DFT results

formula & symmetry & system & theory & remark & result & expt. \\
\hline
SnSTe & #166 & - & HSE06+D3(BJ) & - & calculated band-gap energy 0.00 eV & - \\
Mo2GeSi3 & P4/mmm & - & BEEF-vdW & - & density of states N(E) averaged over approximately E$_{F}$ ± 0.4 eV 0.158 states/eV per atom & - \\
BiLa$_{2}$Sb & #123 & - & PET-OMat-S (machine-learned potential) & - & shear modulus (VRH average) 24.19 GPa; aggregate Young's modulus Y (VRH) 62.08 GPa; single-crystal elastic constant C11 78.51 GPa; single-crystal elastic constant C12 50.14 GPa; single-crystal elastic constant C13 14.23 GPa; single-crystal elastic constant C33 115.2 GPa & - \\
YGa3N4 & Pmm2 & - & PBEsol & - & E$_{form}$ -0.71 eV per atom & - \\
Zn$_{2}$SnRb$_{2}$Te$_{4}$ & #12 & - & r²SCAN & without LO-TO splitting & highest optical phonon frequency at Γ 195 1/cm & - \\
InMg$_{3}$Ni$_{2}$Rh$_{2}$ & #69 & +3% biaxial strain in the (100) plane, other dimensions held & HSE03 & - & density of states N(E) averaged over approximately E$_{F}$ ± 0.2 eV 0.207 states/eV per atom; strain energy 21.30 meV/atom; average in-plane stress (tensile positive) 7.305 GPa & - \\
Mg5Cd3C4 & P-43m & - & PBEsol & - & maximum zone-centre phonon frequency ω$_{max}$ of the modelled cell 464.5 1/cm & - \\
CdYLa$_{2}$ & #123 & - & HSE12+SOC & - & average electron speed at the Fermi level 2.912 10⁵ m/s & - \\
AlGaMg$_{6}$ & #38 & - & LDA & - & E$_{form}$ -0.02 eV per atom & - \\
Ag$_{2}$GeTeO$_{6}$ & #146 & on the lattice of Ag2SiTeO6 & RS-DDH+SOC & - & calculated lowest direct bandgap 2.942 eV & - \\
GaCdSbTe & #160 & +2.25% biaxial strain in the (0001) plane & PBEsol & - & volume 32.2 Å3/atom & - \\
SnPt$_{2}$Sc & #194 & - & PET-OMat-S (machine-learned potential) & - & volume 19.1 Å3/atom & SnPt2Sc (Fm-3m): volume = 17.28 Å³/atom (diffraction) \\